When CaAl2S4 (I-4) is calculated with DFT (PBEsol), the crystal density is 2.396 g/cm³, the mean NN distance is 2.335 Å, the a is 6.281 Å, the unit cell dimension c is 7.809 Å and the Ca-site bond length averaged over the 4 nearest neighbours is 2.824 Å.
When Ti3NbCN3 (P4mm) is calculated with r2SCAN meta-GGA, the crystal density is 6.041 g/cm³, the mean NN distance is 2.109 Å, the a is 3.049 Å, the unit cell dimension c is 8.589 Å and the Nb-site bond length averaged over the 6 nearest neighbours is 2.168 Å.
We ran DFT (PBEsol) on body-centered tetragonal In and found that its crystal density is 7.465 g/cm³ and its mean NN distance is 3.252 Å. In the lab, In (I4/mmm) shows a density of 7.31 g/cm³ (face-centred tetragonal, 293 K).
When cubic CsAu (Pm-3m, #221) (uniaxial [001] strain of -3.6%) is calculated with DFT (PBEsol), the crystal density is 7.657 g/cm³, the mean NN distance is 3.597 Å, the shortest Au nearest-neighbour distance is 3.597 Å, the maximum first-shell bond length around gold is 3.597 Å and the ⟨ε⊥⟩ is 1.214 %. Experiment gives unstrained CsAu (CsCl type, Pm-3m) a density of 7.065 g/cm³.
We ran DFT (PBEsol) on L10 PtZn (P4/mmm) and found that its crystal density is 15.46 g/cm³, its mean NN distance is 2.655 Å, its a is 2.834 Å, its unit cell dimension c is 3.484 Å and its Pt-site bond length averaged over the 12 nearest neighbours is 2.715 Å. Experimentally, it has a = 2.864, c = 3.51 Å (diffraction).
When CsCl-type RuSi (Pm-3m, #221) (uniaxial [110] strain of +1.5%) is calculated with DFT (PBEsol), the crystal density is 8.668 g/cm³, the mean NN distance is 2.503 Å, the shortest Si nearest-neighbour distance is 2.503 Å, the maximum first-shell bond length around silicon is 2.544 Å and the ⟨ε⊥⟩ is -0.520 %. In the lab, unstrained RuSi (β, B2, Pm-3m) shows a density of 8.5 g/cm³.
We ran DFT (PBEsol) on cubic LiAg2Si (Fm-3m, #225) and found that its crystal density is 7.085 g/cm³, its mean NN distance is 2.673 Å, its a is 6.172 Å and its Ag-site bond length averaged over the 8 nearest neighbours is 2.673 Å.
We ran r2SCAN meta-GGA on hexagonal NaInO2 (P6_3/mmc, #194) and found that its crystal density is 4.614 g/cm³, its mean NN distance is 2.135 Å, its a is 3.313 Å, its unit cell dimension c is 12.86 Å and its Na-site bond length averaged over the 2 nearest neighbours is 2.110 Å.
We ran r2SCAN meta-GGA on cubic PtCu2Al (Fm-3m, #225) and found that its crystal density is 11.08 g/cm³, its mean NN distance is 2.571 Å, its a is 5.937 Å and its Pt-site bond length averaged over the 8 nearest neighbours is 2.571 Å.
We ran DFT (PBEsol) on tetragonal BAl2P3 (I-4m2, #119) and found that its crystal density is 2.527 g/cm³, its mean NN distance is 2.202 Å, its a is 3.596 Å, its unit cell dimension c is 16.03 Å and its B-site bond length averaged over the 4 nearest neighbours is 2.089 Å.
When Nb2CGa MAX phase is calculated with DFT (PBEsol), the crystal density is 7.832 g/cm³, the mean NN distance is 2.329 Å, the a is 3.119 Å, the unit cell dimension c is 13.46 Å and the Ga-site bond length averaged over the 12 nearest neighbours is 2.965 Å. Experiment gives it a density of 7.73 g/cm³ and a = 3.13, c = 13.56 Å.
We ran DFT (PBEsol) on AlB2-type HfB2 (P6/mmm, #191) and found that its crystal density is 11.38 g/cm³, its mean NN distance is 2.036 Å, its a is 3.128 Å, its unit cell dimension c is 3.445 Å and its Hf-site bond length averaged over the 12 nearest neighbours is 2.496 Å. Experiment gives it a density of 11.2 g/cm³ (hexagonal, theoretical density) and a = 3.142, c = 3.476 Å.
When LuNi2 Laves phase is calculated with DFT (PBEsol), the crystal density is 11.49 g/cm³, the mean NN distance is 2.604 Å, the a is 6.965 Å and the Lu-site bond length averaged over the 16 nearest neighbours is 2.920 Å. Experimentally, it has a = 7.083 Å (diffraction).
When TiWCuNi (F-43m) is calculated with DFT (PBEsol), the crystal density is 10.99 g/cm³, the mean NN distance is 2.590 Å, the a is 5.980 Å and the Cu-site bond length averaged over the 8 nearest neighbours is 2.590 Å.
When vacancy-ordered double perovskite Cs2SnCl6 (Fm-3m) (+0.5% biaxial strain in the (001) plane) is calculated with r2SCAN meta-GGA, the crystal density is 3.451 g/cm³, the mean NN distance is 2.731 Å, the shortest Cs nearest-neighbour distance is 3.702 Å, the maximum first-shell bond length around cesium is 3.719 Å and the ε⊥ (normal to the (001) plane) is -0.463 %.
We ran DFT (PBEsol) on tetragonal InGa2P3 (I-4m2, #119) and found that its crystal density is 4.416 g/cm³, its mean NN distance is 2.394 Å, its a is 3.940 Å, its unit cell dimension c is 16.82 Å and its P-site bond length averaged over the 4 nearest neighbours is 2.419 Å.